Computed values

Compound & Space group & Case & expt. & Theory & Volume [Å³/atom] \\
\hline
BiScO$_{4}$ & Cmmm & (010) plane strained biaxially by +1% & - & SCAN & 13.1 \\
potassium lutetium sulfide & R-3m & - & volume = 24.61 Å³/atom (301 K, diffraction) & CHGNet 0.3.0 (machine-learned potential) & 25.2 \\